[SevenNet-l3i5 (machine-learned potential)] Hg2Cd4SSe5 in R3, #146, V_Hg× (site 2 of 2), 24-atom cell, chemical potentials of the pure elements: E_form = 1.8 eV
[HSE06] Ga4InSb5 in Imm2, #44, (100) face, 8.8 Å thick: calculated Eg (direct) = 1.200 eV
[optB88-vdW] Ir3Mg2Sb, (10-10) film, film thickness ~8 Å, plane indexed on the ordered lattice, Cd replacing the outermost Mg atoms: electronic DOS in a window of about ±0.2 eV centered on the Fermi energy = 0.630 states/eV per atom
[N12] CrPt5P in P4/mmm, neutral Cr-on-Pt antisite (12-fold site), 28-atom cell, from the pure elements (remark: doubtful: it includes the strain energy of another functional's geometry): E_form = 0.4 eV
[HSE06] Sn2CaBaO6 in Pmn2_1, #31, Ca_Ba×, 40-atom cell, chemical potentials of the pure elements: E_form = -0.2 eV
[HSE06] ScKS2 in R-3m, #166: lattice parameter along the a axis = 3.824 Å, lattice parameter c = 21.80 Å, calculated density = 2.674 g cm⁻³, mean NN distance = 2.745 Å, shortest interatomic distance d_min = 2.612 Å; vs experiment: a = 3.811 Å (single crystal, single-crystal X-ray diffraction)
[mBEEF] BiInS, sheet: ionization energy = 5.1 eV
[PBEsol] MnFe4PdNi4 in P4mm: electronic DOS in a window of about ±0.4 eV centered on the Fermi energy = 0.941 states/eV per atom, spin polarisation near the Fermi level = -24.00 %, maximum spin magnetic moment on a single atom = 3.055 μB
[PBEsol] Ga6NiLa2 in Fm-3m, #225: incompressibility = 86 GPa
[HSE06+D3(BJ)] TiZr3Se2Te6 in P2/m, #10, sheet, 1-layer slab (remark: doubtful: it includes the strain energy of another functional's geometry): formation energy from the elements = -0.9 eV per atom
[PBEsol] MnTaGe in P-62m, #189, (10-10) face, 22.2 Å thick: electronic DOS in a window of about ±0.2 eV centered on the Fermi energy = 0.713 states/eV per atom, spin polarisation near the Fermi level = 7.51 %, maximum spin magnetic moment on a single atom = 2.664 μB
[r2SCAN] Rh3Ti2 in I4/mmm, #139, (001) face, 22.4 Å thick: electron work function = 4.2 eV
[HISS+SOC] SnFrAs in P6_3mc, #186, (10-10) face, 3.7 Å thick (remark: doubtful: it includes the strain energy of another functional's geometry): γ_surf = 0.3 J/m2
[r2SCAN] Cu3VS3Se in R3m, Sb substituting for S, 1 in 12: lattice parameter along the a axis = 7.765 Å, lattice parameter c = 9.310 Å, average nearest-neighbor distance at the 4-coordinate dopant site = 2.558 Å, change in average atomic volume = 1.794 %
[LDA] SnGeN2 in Ima2, #46, Al_Sn, 1 out of 8 (remark: doubtful): net spin magnetic moment per cell = 0.183 μB, maximum spin magnetic moment on a single atom = 0.069 μB
[PBEsol] Zn5CdS5Te in P3m1, #156, V_Zn× (site 1 of 5), 36-atom cell, chemical potentials of the pure elements: E_form = 3.5 eV